First-principles data

When the (110) face of Mo (8.8 Å film) is calculated with revPBE, the electron work function is 4.48 eV. In the lab, it shows a work function of 4.95 eV ((110) face).